{"formula": "WMo3", "sg": "Pm-3n", "case": "neutral H interstitial, 32-atom cell, W-rich", "xc": "r2SCAN", "defect formation energy [eV]": 0.27}
{"formula": "monoclinic Nb₄Ti", "sg": "C2/m, No. 12", "case": "(100) surface plane, 20.2 Å thick", "xc": "SG4", "work function [eV]": 3.64}
{"formula": "anticotunnite magnesium silicide", "case": "As_Si, on 1 of 16 sublattice sites", "xc": "r2SCAN+SOC", "remark": "doubtful: it includes the strain energy of another functional's geometry", "substitution energy [eV]": -1.52}
{"formula": "orthorhombic ScTe₂", "sg": "Immm, No. 71", "case": "(001) surface plane, 13.5 Å thick", "xc": "HSE06", "computed band gap [eV]": 0.00}
{"formula": "alpha-cristobalite SiO2", "sg": "P41212", "case": "(101) surface, 4.1 Å film", "xc": "GW (G0W0@r2SCAN)", "remark": "doubtful", "computed smallest direct gap [eV]": 10.04, "observed": "bulk SiO2 (P42/mnm): optical gap = 8.75 eV (single crystal, 290 K, optical absorption threshold)"}
{"formula": "tetragonal MoZr₂Mg", "sg": "P4/mmm, No. 123", "case": "neutral Vac_Mg, 32-site supercell, all Δμ = 0 relative to the elemental phases", "xc": "r2SCAN", "defect formation energy [eV]": 1.66}
{"formula": "rhombohedral PtMn₃S₈", "sg": "R-3m, No. 166", "case": "neutral Vac_S (next to 2 Mn and 1 Pt), calculated in a cell of 24 atoms", "xc": "PBEsol+DMFT", "largest lasting moment of a d shell in the paramagnet [μB]": 3.542, "largest instantaneous moment of a d shell [μB]": 3.738}
{"formula": "tetragonal Pt₃Fe", "sg": "P4/mmm, No. 123", "case": "Sb_Fe, on 1 of 8 sublattice sites", "xc": "PBEsol", "substitution energy [eV]": 0.18}
{"formula": "monoclinic Hf₅C₄N", "sg": "C2/m, No. 12", "xc": "HSE06", "density of states within about 0.4 eV of the Fermi level [states/eV per atom]": 0.117}
{"formula": "tetragonal AgMg₂BaSi", "sg": "I4mm, No. 107", "case": "(100) surface plane, 9.1 Å thick", "xc": "HSE06", "computed band gap [eV]": 0.00}
{"formula": "orthorhombic Cu₃Co₃Ti₂", "sg": "Fmmm, No. 69", "xc": "PBEsol+DMFT", "largest lasting moment of a d shell in the paramagnet [μB]": 0.089, "largest instantaneous moment of a d shell [μB]": 1.625, "mass enhancement of the quasiparticles": 1.203}
{"formula": "orthorhombic nickel sulfarsenide (NiAsS)", "sg": "Pca2₁, No. 29", "case": "(100) surface plane, 5.6 Å thick", "xc": "r2SCAN", "surface energy [J/m2]": 0.53}
{"formula": "Na2UO3", "sg": "C2/m", "case": "(010) surface, 5.1 Å film", "xc": "PBEsol", "remark": "doubtful", "work function [eV]": 2.27}
{"formula": "hexagonal Pb₃La₅C", "sg": "P6₃/mcm, No. 193", "xc": "r2SCAN", "lattice constant a [Å]": 9.571, "lattice constant c [Å]": 7.074}
{"formula": "tetragonal GaZn₂Pd₄Mg", "sg": "P4/mmm, No. 123", "case": "neutral Vac_Pd, calculated in a cell of 32 atoms", "xc": "AM05", "density of states within about 0.4 eV of the Fermi level [states/eV per atom]": 0.328}
{"formula": "CdGaNO", "sg": "Pca21", "xc": "r2SCAN", "volume [Å³/atom]": 13.4}